First-principles data

| compound | space group | system | observed | method | result |
|---|---|---|---|---|---|
| C₂ZnN₂Se₂ | P2₁/c | - | - | r2SCAN+D3(BJ)-ATM | effective mass of electrons 1.10 m₀ |
| BaCu2Se2 | Pnma | -1.5% biaxial strain in the (001) plane | unstrained BaCu2Se2 (Pnma): band gap = 1.63 eV (diffuse reflectance) | DFT-LDA | computed minimum direct energy gap 0.603 eV |
| C₆H₁₂As₂O₈ | P1̄ | - | - | rVV10 | Voigt–Reuss–Hill shear modulus 6.11 GPa; isotropic Young's modulus in the Voigt–Reuss–Hill (VRH) scheme 15.91 GPa; Poisson's ratio (Voigt–Reuss–Hill average) 0.302 |
| Ru | - | ε_biax = +0.8% in the (0001) plane | unstrained Ru (P63/mmc): volume = 13.55 Å³/atom (diffraction) | r²SCAN | V/N 13.7 Å³ per atom |